Calculated properties

r2SCAN+rVV10 predicts that BaRuCl6 [C2/c] (remark: without LO-TO splitting) has a highest Γ-point phonon frequency of 345 cm⁻¹.

r2SCAN meta-GGA gives La₂NTeF [No. 119] (remark: without LO-TO splitting) a highest Γ-point phonon frequency of 423 cm⁻¹.

r2SCAN meta-GGA gives BaAg₂ZrF₈ [No. 10] (remark: has imaginary modes; without LO-TO splitting) a highest Γ-point phonon frequency of 557 cm⁻¹.

r2SCAN meta-GGA predicts that LaF₃ (lanthanum fluoride) [No. 59] (remark: without LO-TO splitting) has a highest Γ-point phonon frequency of 443 cm⁻¹.

r2SCAN+U predicts that FeCr(PO4)2 [P21/m] (remark: without LO-TO splitting) has a highest Γ-point phonon frequency of 1239 cm⁻¹.

r2SCAN+rVV10 predicts that C12H16N6Zn [Fddd] (remark: without LO-TO splitting) has a highest Γ-point phonon frequency of 3444 cm⁻¹.

r2SCAN+U predicts that Ti₃O₅ (trititanium pentoxide) [No. 12] (remark: without LO-TO splitting) has a highest Γ-point phonon frequency of 732 cm⁻¹.

r2SCAN+U gives CuCoF₅ [No. 15] (remark: has imaginary modes; without LO-TO splitting) a highest Γ-point phonon frequency of 618 cm⁻¹.

r2SCAN meta-GGA predicts that AuCu3-type ScPd₃ (remark: without LO-TO splitting) has a highest Γ-point phonon frequency of 204 cm⁻¹.

r2SCAN meta-GGA gives hexagonal diamond silicon (remark: without LO-TO splitting) a highest Γ-point phonon frequency of 513 cm⁻¹. As measured, it has a highest zone-centre phonon of 516 cm⁻¹ (4-layer polytype, powder, Raman at room temperature).

r2SCAN+U gives AgCoF₃ [No. 2] (remark: without LO-TO splitting) a highest Γ-point phonon frequency of 430 cm⁻¹.

r2SCAN+rVV10 gives cubic perovskite barium zirconium sulfide (remark: without LO-TO splitting) a highest Γ-point phonon frequency of 337 cm⁻¹.

r2SCAN meta-GGA gives Mg₂RuZn₆ [No. 12] (remark: has imaginary modes; without LO-TO splitting) a highest Γ-point phonon frequency of 282 cm⁻¹.

r2SCAN+U gives Cr₂(PO₄)(P₂O₇) [No. 15] (remark: without LO-TO splitting) a highest Γ-point phonon frequency of 1138 cm⁻¹.

r2SCAN meta-GGA predicts that HgZn(SeCN)₄ [No. 82] (remark: without LO-TO splitting) has a highest Γ-point phonon frequency of 2212 cm⁻¹.

r2SCAN meta-GGA gives Sr₃Ti₂RuO₉ [No. 164] (remark: has imaginary modes; without LO-TO splitting) a highest Γ-point phonon frequency of 809 cm⁻¹.

r2SCAN meta-GGA gives Sr₂Sn₃O₈ [No. 12] (remark: without LO-TO splitting) a highest Γ-point phonon frequency of 619 cm⁻¹.

r2SCAN+rVV10 predicts that Hg₃SeS₂ [No. 9] (remark: without LO-TO splitting) has a highest Γ-point phonon frequency of 279 cm⁻¹.

r2SCAN meta-GGA predicts that CuZnV₂O₇ [No. 5] (remark: without LO-TO splitting) has a highest Γ-point phonon frequency of 974 cm⁻¹.

r2SCAN meta-GGA predicts that Ba3CaTi2O8 [P-3m1] (remark: has imaginary modes; without LO-TO splitting) has a highest Γ-point phonon frequency of 818 cm⁻¹.

r2SCAN+rVV10 predicts that CHKN₄O [No. 14] (remark: without LO-TO splitting) has a highest Γ-point phonon frequency of 2901 cm⁻¹.

r2SCAN meta-GGA gives wurtzite indium nitride [No. 186] (remark: without LO-TO splitting) a highest Γ-point phonon frequency of 573 cm⁻¹. In experiments on InN (F-43m), the highest zone-centre phonon is 457 cm⁻¹ (film, Raman scattering).

r2SCAN meta-GGA gives HgAl₂Se₄ [No. 227] (remark: without LO-TO splitting) a highest Γ-point phonon frequency of 371 cm⁻¹.

r2SCAN meta-GGA predicts that BaNpO₄(OH)·H₂O [No. 2] (remark: without LO-TO splitting) has a highest Γ-point phonon frequency of 3609 cm⁻¹.